We ran PBEsol+SOC on GaAlNp [P6$_{3}$/mmc, hexagonal] and found that its density of states within about 0.4 eV of the Fermi energy is 1.354 states/eV per atom, its largest local spin magnetic moment μ$_{spin}$ is 3.046 μ_B, its largest orbital moment magnitude on any atom is 2.426 μ_B and its energy measured from that of the P6/mmm ordering with an unlike-pair fraction of 20% is -10.15 meV per atom.
Experiment gives Ni4W (I4/m) a volume of 11.67 Å³/atom (diffraction). When Ni$_{4}$W [I4/m, tetragonal] is calculated with r²SCAN, the V/N is 11 A^3/atom.
We ran PET-OMat-S (machine-learned potential) on SrIn4As2 [C2/m] (remark: without LO-TO splitting) and found that its highest-frequency Γ mode without LO–TO splitting is 156 cm⁻¹.
We ran SevenNet-0 (machine-learned potential) on AuLaBaTe$_{3}$ [Cmcm, orthorhombic] and found that its bulk elastic modulus is 28 GPa.
We ran HSE06 on TlCu3Se2 [C2/m] (+3% biaxial strain in the (001) plane, other dimensions held) and found that its computed direct band gap is 1.158 eV, its energy relative to the unstrained structure is 8.932 meV per atom and its average in-plane stress (σ$_{xx}$ + σ$_{yy}$)/2 (tensile > 0) is 2.154 GPa.
We ran r²SCAN on SnNi$_{4}$Si$_{3}$ [Cmm2, orthorhombic] (lattice parameters set to Ni$_{4}$GeSi$_{3}$ values) and found that its density of states within about 0.2 eV of the Fermi energy is 0.264 states/eV per atom.
When TiHfTe$_{4}$ [P2/c, monoclinic] is calculated with HSE06+D3(BJ) (remark: doubtful: it includes the strain energy of another functional's geometry), the energy relative to the P2/m ordering is -0.928 meV per atom.
Experiment gives C28H24N2O4S4 (P-1) at ambient pressure a volume of 10.78 Å³/atom (296 K, diffraction). We ran r2SCAN+rVV10 on C28H24N2O4S4 [P-1] (at 2 GPa) (remark: doubtful: the cell isn't fully relaxed) and found that its V/N is 9 A^3/atom.